{"formula": "scandium chromium gold carbide Sc2CrAuC", "sg": "P4/mmm", "case": "at 4 GPa", "xc": "r²SCAN", "V/N [A^3/atom]": 15.6}
{"formula": "intermetallic NbCu2", "sg": "Immm", "xc": "SOGGA", "V/N [A^3/atom]": 13.4}
{"formula": "InO (indium monoxide)", "sg": "I4/mmm", "xc": "r²SCAN", "V/N [A^3/atom]": 18.3}
{"formula": "Tl2CaGeS4", "sg": "I-42m", "xc": "LDA", "V/N [A^3/atom]": 23.5}
{"formula": "barium calcium arsenide BaCa8As6", "sg": "R-3", "xc": "PBEsol", "V/N [A^3/atom]": 29.0}
{"formula": "Nd3SiN", "sg": "Pm-3m", "xc": "HISS", "remark": "doubtful: the cells may be in different spin or electronic states, so their differences needn't come from the stated change", "V/N [A^3/atom]": 23.0}
{"formula": "indium gallium phosphide InGa6P7", "sg": "Imm2", "case": "+0.8% biaxial strain in the (001) plane", "xc": "r²SCAN", "V/N [A^3/atom]": 21.2}
{"formula": "intermetallic Ta10MoW", "sg": "C2/m", "xc": "r²SCAN", "V/N [A^3/atom]": 17.6}
{"formula": "Pd2Si (palladium silicide)", "sg": "P4/nmm", "xc": "MACE-MPA-0 (machine-learned potential)", "V/N [A^3/atom]": 14.9, "experimental value": "Pd2Si (P-62m): volume = 13.94 Å³/atom (diffraction)"}
{"formula": "intermetallic MnIr2Ga", "sg": "P4/mmm", "xc": "SevenNet-0 (machine-learned potential)", "remark": "doubtful: it relaxed to a cell whose proportions differ from the given one's by over 8%", "V/N [A^3/atom]": 14.0}
{"formula": "ScIn2Al", "sg": "P4/mmm", "xc": "vdW-DF2", "V/N [A^3/atom]": 23.2}
{"formula": "intermetallic Hf3TiSn8", "sg": "P422", "xc": "PBEsol", "V/N [A^3/atom]": 23.6}